Q: What does PET-MAD-S 1.6 (machine-learned potential) give for orthorhombic VTi₂ZrC₄ (Pmmm, No. 47) ((001) plane strained biaxially by -2.4%)?
A: The volume is 10.3 A^3/atom.

Task: estimate the hybrid DFT (HSE06) result for GaAl2Sb2As (P3m1) (+2% biaxial strain in the (10-10) plane) (remark: doubtful: the step to a band edge, which was taken from another method's bands, may not hold here).
Answer: computed Eg^dir 0.271 eV

Task: estimate the DFT (PBEsol) result for covellite CuS (P63/mmc).
Answer: volume 16.5 A^3/atom
As measured, it has a volume of 16.97 Å³/atom (diffraction).

Task: estimate the DFT (PBEsol) result for Mn4N (Pm-3m) (remark: doubtful).
Answer: volume 10.0 A^3/atom
In the lab, it shows a volume of 11.57 Å³/atom (diffraction).

Q: What does DFT (PBE) give for LiNbO3-type magnesium metastannate (remark: doubtful: the cell isn't fully relaxed)?
A: The volume is 11.8 A^3/atom.

Q: What does PW91 give for rhombohedral GaAlCr₂O₆ (R3, No. 146) (remark: not the ground state)?
A: The computed electronic band gap is 1.87 eV.

Q: What does HSEsol give for a 2D sheet of titanium trifluoride (in-plane strain: -2%, biaxial)?
A: The computed electronic band gap is 2.84 eV.

Task: estimate the LAK result for tetragonal VHfO₄ (I4̄m2, No. 119) (ferromagnetically ordered) (remark: doubtful: it includes the strain energy of another functional's geometry).
Answer: formation energy per atom -3.24 eV per atom